DFT results

DFT-LDA gives InGaAl2N4 (P-42m) (at 2.5 GPa) a volume of 11.4 Å³ per atom.
Measurements on unstrained Ga4Se3S (alloy, P-6m2) find a highest zone-centre phonon of 324.9 cm⁻¹ (300 K, Raman scattering). rVV10 gives Ga4Se3S (P6_3mc) (-1.2% biaxial strain in the (0001) plane) (remark: without LO-TO splitting) an ω_max(Γ) of 316 cm-1.
PET-OMAD-S (machine-learned potential) gives SrPdSb (P-6m2) (+3% uniaxial strain along [1-100]) a volume of 26.3 Å³ per atom.
PET-OMAD-S (machine-learned potential) predicts that Ga4Al3P7 (R3m) has a volume of 20.3 Å³ per atom.
optB86b-vdW gives CaNiSi2 (R-3m) an average DOS within approximately ±0.2 eV of the Fermi level of 0.297 states/eV per atom and a mean Fermi velocity ⟨vF⟩ of 6.943 10⁵ m/s.
WC predicts that HfTaNbIr (F-43m) has an average DOS within approximately ±0.2 eV of the Fermi level of 0.822 states/eV per atom and a mean Fermi velocity ⟨vF⟩ of 3.476 10⁵ m/s.
r2SCAN+D3(BJ) gives Mg2Zn3SSe4 (R3m) (+1.6% biaxial strain in the (10-10) plane) a volume of 23.4 Å³ per atom.
HSE06 hybrid DFT gives MnFeB2 (Amm2) (+4.5% biaxial strain in the (001) plane) a calculated bandgap of 0.00 eV.
SevenNet-l3i5 (machine-learned potential) predicts that Cd4Al (Immm) (remark: doubtful: it relaxed to a cell whose proportions differ from the given one's by over 8%) has a heat of formation of 0.07 eV/atom.
rVV10 predicts that Sb2STeSe (P2/m) has a volume of 29.1 Å³ per atom.
HSE06+D3(BJ) predicts that TaWS2Se2 (P3m1) has a volume of 18.6 Å³ per atom.
PET-OMAD-S (machine-learned potential) predicts that Cs2MgI2Cl2 (I4/mmm) has a bulk elastic modulus of 15 GPa.
DFT-LDA gives InGa2Al2As5 (Imm2) a conduction-band effective mass of 0.04 m_0.
r2SCAN meta-GGA predicts that CsK2Ag3C6 (C2/m) has a relative permittivity εr (electronic contribution, averaged over directions) of 3.196 and a long-wavelength index of refraction (isotropic average) of 1.788.
DFT (PBEsol) gives Y5GaN6 (P2/m) (remark: without LO-TO splitting) an ω_max(Γ) of 591 cm-1.
MS2 gives MgZn2Se2Te (P3m1) a volume of 25.8 Å³ per atom.